DFT results

ordered In0.5Ga0.5S (R3m) / PBE+D3(BJ) / formation energy: -0.64 eV/atom
Au4CuAgSn6 intermetallic (P3m1) / MACE-MPA-0 (machine-learned potential) / formation energy: -0.13 eV/atom
ordered Sc0.8In0.2N (C2/m) / revPBE (remark: doubtful: it includes the strain energy of another functional's geometry) / formation energy: -1.50 eV/atom
MgSiO3 (C2/m) / SevenNet-0 (machine-learned potential) / formation energy: -2.80 eV/atom; vs expt.: MgSiO3 (orthoenstatite, Pbca): formation enthalpy = -1546.3 kJ/mol (298 K, calorimetry)
V12FeCoNi2 intermetallic (Fm-3) / GGA-PBEsol / formation energy: -0.20 eV/atom
rhombohedral GaF3 / PW91 / formation energy: -2.62 eV/atom; vs expt.: formation enthalpy = -1163 kJ/mol (hexagonal)
indium telluride InTe (R3m) / r2SCAN+D3(BJ) (remark: doubtful: it includes the strain energy of another functional's geometry) / formation energy: -0.45 eV/atom; vs expt.: InTe (I4/mcm): formation enthalpy = -71.2 kJ/mol (298.15 K, direct synthesis in a calorimetric bomb)
Mo3WTe7S (Pm) / MACE-MPA-0 (machine-learned potential) (remark: doubtful: it includes the strain energy of another functional's geometry) / formation energy: -0.25 eV/atom